First-principles data

At the PBEsol level, ordered Ga0.5Al0.5P0.25As0.75 (space group P-4m2) ((001) biaxial strain, ε = -0.5%) (remark: doubtful) shows an average electron effective mass of 0.32 m₀.

At the optB88-vdW level, ZrP (space group Fm-3m) (2.5 GPa) shows a theoretical E_g of 0.0 eV.

At the PBEsol level, VPtNi (space group Imm2) shows a density of states within about 0.2 eV of the Fermi energy of 0.790 states/eV per atom and an average Fermi velocity of 3.626 10⁵ m/s.

At the LDA level, RbN3 (space group P4/mmm) shows a harmonic mean of the directional hole effective masses of 2.053 m₀, a C11 of 42.75 GPa, a C12 of 11.60 GPa, a C13 of 19.03 GPa and a C33 of 88.29 GPa.

At the PET-MAD-S 1.6 (machine-learned potential) level, NbP (space group I41md) ((110) biaxial strain, ε = +0.75%) shows an energy difference ΔE with respect to the unstrained lattice of 1.993 meV per atom and a mean biaxial stress (tension positive) of 2.700 GPa.

According to PET-OMAD-S (machine-learned potential), ordered Si0.5Sn0.5 (space group C2/c) has an E_form of 0.2 eV atom⁻¹.

According to BLYP, CoAg2Al3 (space group P3m1) (non-spin-polarized) has a density of states within about 0.4 eV of the Fermi energy of 0.585 states/eV per atom.

At the PBE0@PBE level, MgPb4S3Se2 (space group Cm) shows a theoretical direct gap E_g,dir of 2.121 eV.

According to PBEsol, ordered Cd0.5Zn0.5S (space group P3m1) (under uniaxial strain of -3.6% in the [0001] direction, other dimensions fixed) has an energy difference ΔE with respect to the unstrained lattice of 12.24 meV per atom and a σ_uniaxial (tensile > 0) of -4.747 GPa.

At the r2SCAN level, Y6TaNbO14 (space group C2/m) (+1.5% biaxial strain in the (010) plane, other dimensions held) shows a harmonic mean of the directional hole effective masses of 1.728 m₀.

At the Stillinger-Weber (force field) level, CdZnSeTe (space group R3m) (+2.4% biaxial strain in the (10-10) plane) shows a lowest Γ-point phonon frequency excluding acoustic modes (imaginary reported as negative) of 67.52 1/cm.

According to PET-MAD-S 1.6 (machine-learned potential), LaAl3C3 (space group P63/mmc) has a B_0 of 139 GPa.

According to SevenNet-0 (machine-learned potential), D022 NbAl3 (uniaxial strain ε = +3.6% along [001]) (remark: without LO-TO splitting) has an ω_max(Γ) of 327 1/cm.

At the PET-OMat-S (machine-learned potential) level, L11 PtCu (space group R-3m) shows an average volume per atom of 14 Å³ per atom.

According to SevenNet-0 (machine-learned potential), SnZnTeSe (space group R3m) (remark: without LO-TO splitting) has an ω_max(Γ) of 191 1/cm.

According to PBEsol, ordered Ge0.5Si0.5O2 (space group Pmn21) has a theoretical E_g of 2.9 eV.

At the WC level, CdMnTe2 (space group Pmn21) (remark: not the ground state) shows a highest spin moment of any atom of 4.329 Bohr magnetons.

At the PBE level, ordered W0.5Mo0.5Ge0.75Si1.25 (space group Amm2) shows a density of states within about 0.4 eV of the Fermi energy of 0.165 states/eV per atom.

According to PBEsol, Mg6S3Te2Se (space group P31m) (remark: doubtful) has a harmonic mean of the directional hole effective masses of 0.525 m₀.

At the HSE06@PBE level, ordered W0.5Mo0.5O3 (space group Pm) ([100]–[010] shear strain: +1.5%) shows a theoretical direct gap E_g,dir of 3.900 eV.

According to SevenNet-l3i5 (machine-learned potential), Cs2LiVO4 (space group Cmc21) has an average volume per atom of 20 Å³ per atom. When it is measured, the volume is 19.02 Å³/atom (diffraction).

At the PBEsol level, GaP (space group R-3m) (+3.6% biaxial strain in the (0001) plane) (remark: doubtful) shows an ε_s of 15. In experiments on unstrained GaP (cubic, F-43m), the static permittivity is 11.11.

According to optB86b-vdW, Sn (space group Pm-3m) (4 GPa) has a density of states within about 0.2 eV of the Fermi energy of 0.537 states/eV per atom and an average Fermi velocity of 13.45 10⁵ m/s.

According to PBE, hcp Fe (space group P63/mmc) (remark: doubtful) has an average volume per atom of 10 Å³ per atom. Measurements on Fe (Im-3m) find a volume of 11.78 Å³/atom (diffraction).

At the PBEsol level, HfNb3O8 (space group C222) shows an average volume per atom of 12 Å³ per atom.

According to PET-OMat-S (machine-learned potential), Sr2CoVO6 (space group P4/mmm) has a lowest Γ-point phonon frequency excluding acoustic modes (imaginary reported as negative) of -297.2 1/cm.

At the PET-OMat-S (machine-learned potential) level, RhNiAl2 (space group P4/mmm) shows a modulus of rigidity (Hill average) of 73.53 GPa, a Hill Young's modulus E_H of 193.1 GPa, a C11 of 240.2 GPa, a C12 of 125.3 GPa, a C13 of 152.9 GPa and a C33 of 208.6 GPa.

According to r2SCAN, a nanosheet of ordered Zr0.5Ti0.5Se1.5Te0.5 has a density of states within about 0.2 eV of the Fermi energy of 0.208 states/eV per atom.

At the r2SCAN level, V2PAsS6 (space group Cm) shows a density of states within about 0.2 eV of the Fermi energy of 0.473 states/eV per atom, a spin polarization P close to the Fermi level of 99.84 % and a highest spin moment of any atom of 1.979 Bohr magnetons.

At the PBE level, AgF2H (space group R-3m) (remark: doubtful) shows a harmonic mean of the directional hole effective masses of 5.102 m₀.

According to RPBE, Hf2N2S (space group P63/mmc) has an average volume per atom of 15 Å³ per atom.

According to SevenNet-l3i5 (machine-learned potential), TaC (space group P3m1) (remark: doubtful: it includes the strain energy of another functional's geometry) has an E_form of 0.6 eV atom⁻¹. As measured, TaC (Fm-3m) has a formation enthalpy of -35 kcal/mol (298 K).